## gold monoselenide (space group #12)
revPBE results
remark: it relaxed far from the starting structure
lattice constant a: 15.246 Å
cell length b: 3.764 Å
unit-cell edge length c: 6.495 Å
unit cell parameter beta: 94.25 °
observed: a = 8.355, b = 3.663, c = 6.262 Å (X-ray diffraction, on the paper's own axes)

## orpiment (As2S3) (space group P21/c)
HSE06 results
remark: it relaxed far from the starting structure
lattice constant a: 4.687 Å
cell length b: 11.069 Å
unit-cell edge length c: 12.070 Å
unit cell parameter beta: 112.59 °
observed: a = 4.263, b = 9.606, c = 12.184 Å (monoclinic alpha (orpiment), 300 K, P21/c setting, synchrotron powder XRD, on the paper's own axes)

## cubic strontium difluoride (space group #225)
r2SCAN results
lattice constant a: 5.788 Å
observed: a = 5.804 Å (cubic, X-ray powder diffraction)

## cadmium(II) telluride
r2SCAN+rVV10 results
lattice constant a: 6.520 Å
observed: a = 6.477 Å (cubic)